Calculated properties

According to PBE, Ga3AlP3As (space group #8) (+1% biaxial strain in the (001) plane) has a calculated direct gap Eg,dir of 1.212 eV.
According to r²SCAN+rVV10, Zn4GeSiO8 (space group #156) has a calculated direct gap Eg,dir of 2.543 eV.
According to HSE06@PBE, Pb2SnO3 (space group P21/m) (-2.4% uniaxial strain along [100]) has a calculated direct gap Eg,dir of 2.639 eV.
At the r2SCAN level, HfSiO4 (hafnium orthosilicate) (space group #3) (on the lattice of TiSiO4) shows a calculated direct gap Eg,dir of 5.078 eV.
According to PBE0, CuAu-ordered AlGaN2 has a calculated direct gap Eg,dir of 4.677 eV.
At the GW (G0W0@PBE) level, Li2TaNbO6 (space group I4mm) (+1.5% biaxial strain in the (001) plane, other dimensions held) shows a calculated direct gap Eg,dir of 3.429 eV.
At the HSE06@PBE level, HfZrO4 (HZO) (space group #18) shows a calculated direct gap Eg,dir of 6.377 eV.
According to PBE+D3, Hg2Zn2S3Se (space group #156) has a calculated direct gap Eg,dir of 0.246 eV.
According to HSE06@PBE, Zn4S3Te (space group #156) has a calculated direct gap Eg,dir of 1.107 eV.
According to BLYP, InSc3Al2N6 (space group #156) has a calculated direct gap Eg,dir of 2.179 eV.
At the HSE06@PBE level, CsKPtCl3Br3 (space group #160) shows a calculated direct gap Eg,dir of 2.782 eV.
According to HSE06, MgZnNF (space group #187) has a calculated direct gap Eg,dir of 1.060 eV.
According to HSE06@PBE, Ga3AlN4 (space group #6) (-2.25% biaxial strain in the (001) plane, other dimensions held) has a calculated direct gap Eg,dir of 3.816 eV. Experiment gives Ga3AlN4 (alloy, P63mc) a band gap of 3.95 eV (film, 106 nm, 300 K, spectroscopic ellipsometry).
According to HSE06@PBE, HfZr3O8 (space group #115) (+1.5% biaxial strain in the (001) plane, other dimensions held) has a calculated direct gap Eg,dir of 6.032 eV.
According to r2SCAN, cubic potassium niobium oxide has a calculated direct gap Eg,dir of 2.593 eV.
At the PBEsol level, α-cuprous aluminum chloride (+3% shear strain between [001] and [110]) shows a calculated direct gap Eg,dir of 2.752 eV. When unstrained CuAlCl4 (P-42c) is measured, the optical gap is 4.39 eV (powder, diffuse reflectance).